First-principles data

Compound & Space group & Case & Functional & Volume [Å³ per atom] & measured \\
\hline
Al$_6$P$_5$As & P$\bar{4}$m2, tetragonal & - & PBEsol & 20.9 & - \\
MoN$_2$ (molybdenum nitride) & P6$_3$/mmc, hexagonal & pressure: 7.5 GPa & WC & 9.1 & - \\
Cd4Hg2Se4TeS & Cm & - & PET-MAD-S 1.6 (machine-learned potential) & 29.5 & - \\
ZrNbPd$_2$Ga$_2$ intermetallic & Pm, monoclinic & - & HISS & 16.1 & - \\
KLuS$_2$ (potassium lutetium sulfide) & R$\bar{3}$m, rhombohedral & - & LDA & 23.0 & volume = 24.61 Å³/atom (301 K, diffraction) \\
Zr2TiN & P63/mmc & - & MS-PBEl & 16.9 & - \\
Ti$_2$VAl$_2$ intermetallic & Amm2, orthorhombic & - & PBEsol & 15.1 & - \\
Hf$_4$CO & P2/m, monoclinic & - & MACE-MPA-0 (machine-learned potential) & 15.8 & - \\